First-principles data

osmium tetrachloride [Cmmm, No. 65], Bi<sub>Os</sub>, 1 in 6 / r²SCANh (remark: doubtful: the moment doesn't fit the electron count, so bands are partly filled on this k-mesh) / theoretical largest gap near E<sub>F</sub>: 0.911 eV / theoretical highest occupied to lowest unoccupied eigenvalue gap: 0.000 eV / net μ<sub>spin</sub> per cell: 2 μ_B / largest local spin magnetic moment μ<sub>spin</sub>: 1.290 μ_B
Hg3Zn2Se5 [Cm], neutral Zn vacancy (site 1 of 2), 30-atom cell / HSE / theoretical largest gap near E<sub>F</sub>: 0.803 eV / theoretical highest occupied to lowest unoccupied eigenvalue gap: 0.000 eV
O6 Sc2 Sr1 Ti1 [Pmn2<sub>1</sub>, No. 31], Y<sub>Sr</sub>, 1 in 4 / r²SCAN / theoretical largest gap near E<sub>F</sub>: 3.075 eV / theoretical highest occupied to lowest unoccupied eigenvalue gap: 0.375 eV
InSb [P3m1], Se substituting for In, 1 in 18 / HSE / theoretical largest gap near E<sub>F</sub>: 0.369 eV / net μ<sub>spin</sub> per cell: 1 μ_B / largest local spin magnetic moment μ<sub>spin</sub>: 0.042 μ_B [experiment: undoped InSb (sphalerite, F-43m): band gap = 0.18 eV (at Γ)]
As3 Ga1 In7 P5 [P3m1, No. 156], neutral V<sub>P</sub> (site 2 of 5), 48-atom cell / HSE (remark: doubtful) / theoretical largest gap near E<sub>F</sub>: 0.311 eV / net μ<sub>spin</sub> per cell: 1 μ_B
Cd5 Mg1 Se1 Te5 [Pm, No. 6] / HSE / theoretical largest gap near E<sub>F</sub>: 1.570 eV / theoretical highest occupied to lowest unoccupied eigenvalue gap: 1.570 eV
Bi1 N9 [P-1, No. 2], neutral V<sub>N</sub> (site 3 of 9), 40-atom cell / rVV10 / theoretical largest gap near E<sub>F</sub>: 1.865 eV / theoretical highest occupied to lowest unoccupied eigenvalue gap: 0.000 eV
monoclinic indium germanate, Co<sub>Ge</sub>, 1 in 8 / evGW0@r²SCAN / theoretical largest gap near E<sub>F</sub>: 3.524 eV / theoretical highest occupied to lowest unoccupied eigenvalue gap: 3.524 eV [experiment: undoped In2Ge2O7 (C2/m): band gap = 4.43 eV]
orthorhombic perovskite strontium stannate [Pnma, No. 62] / LDA / theoretical largest gap near E<sub>F</sub>: 1.971 eV / theoretical highest occupied to lowest unoccupied eigenvalue gap: 1.971 eV [experiment: optical gap = 4.1 eV (roughly, an indirect gap, at an unstated temperature)]
Al2 As1 Ga2 Sb3 [C2, No. 5] / GGA-PBEsol / theoretical largest gap near E<sub>F</sub>: 0.639 eV / theoretical highest occupied to lowest unoccupied eigenvalue gap: 0.639 eV
O8 Ta2 Zn3 [C2/c, No. 15], Cd<sub>Zn</sub> (site 1 of 2), 1 in 6 / HSE / theoretical largest gap near E<sub>F</sub>: 5.158 eV / theoretical highest occupied to lowest unoccupied eigenvalue gap: 5.158 eV [experiment: undoped O8 Ta2 Zn3 (C2/c): band gap = 4.5 eV (powder, UV-Vis diffuse reflectance)]
Sr2TlSbO6 [R-3], Al substituting for Tl, 1 in 4 / GGA-PBEsol / theoretical largest gap near E<sub>F</sub>: 1.356 eV / theoretical highest occupied to lowest unoccupied eigenvalue gap: 1.356 eV
Mg1 Pb3 S5 Sn1 [Cm, No. 8] / LDA / theoretical largest gap near E<sub>F</sub>: 0.406 eV / theoretical highest occupied to lowest unoccupied eigenvalue gap: 0.406 eV
Br3 Cl1 Os1 [Cc, No. 9] / HSE / theoretical largest gap near E<sub>F</sub>: 0.932 eV / theoretical highest occupied to lowest unoccupied eigenvalue gap: 0.932 eV / largest local spin magnetic moment μ<sub>spin</sub>: 1.263 μ_B
Cs3 O4 Re1 [I-42m, No. 121] / B3PW91 / theoretical largest gap near E<sub>F</sub>: 3.490 eV / theoretical highest occupied to lowest unoccupied eigenvalue gap: 3.490 eV
In8Te2Se3S3 [Pm], neutral Se-on-S antisite (site 2 of 3), 32-atom cell / HSE06+D3(BJ) / theoretical largest gap near E<sub>F</sub>: 1.277 eV / theoretical highest occupied to lowest unoccupied eigenvalue gap: 1.277 eV
Hg2 Mg1 Te6 Zn3 [P3m1, No. 156] / HSE / theoretical largest gap near E<sub>F</sub>: 1.133 eV / theoretical highest occupied to lowest unoccupied eigenvalue gap: 1.133 eV
Ge1 Hf1 O8 Ti2 [Cm, No. 8], In<sub>Ti</sub> (5-fold site), 1 in 6 / r²SCAN-L (remark: doubtful) / theoretical largest gap near E<sub>F</sub>: 2.047 eV
Cs1 F6 Hg1 Sc1 [P312, No. 149], neutral O<sub>i</sub>, 27-atom cell / evGW@r²SCAN / theoretical largest gap near E<sub>F</sub>: 7.413 eV / theoretical highest occupied to lowest unoccupied eigenvalue gap: 7.413 eV
Bi3 S3 Sb1 Te3 [Cm, No. 8] / HSE06+D3(BJ) / theoretical largest gap near E<sub>F</sub>: 0.782 eV / theoretical highest occupied to lowest unoccupied eigenvalue gap: 0.782 eV
Re2 S1 Te3 [P-1, No. 2], Cl<sub>S</sub>, 1 in 6 / HSE06+D3(BJ) / theoretical largest gap near E<sub>F</sub>: 0.742 eV / theoretical highest occupied to lowest unoccupied eigenvalue gap: 0.000 eV
Mg1 O6 Sn4 Zn1, neutral Mg<sub>Sn</sub> (site 3 of 4) in a sheet, 36-atom cell / HSE / theoretical largest gap near E<sub>F</sub>: 3.246 eV / theoretical highest occupied to lowest unoccupied eigenvalue gap: 3.246 eV
Al1 As4 Ga1 In2 [I-42m, No. 121] / HSEsol / theoretical largest gap near E<sub>F</sub>: 1.060 eV / theoretical highest occupied to lowest unoccupied eigenvalue gap: 1.060 eV
As2 Ga5 In1 P4 [C222, No. 21] / r²SCAN+D3(BJ) / theoretical largest gap near E<sub>F</sub>: 1.512 eV / theoretical highest occupied to lowest unoccupied eigenvalue gap: 1.512 eV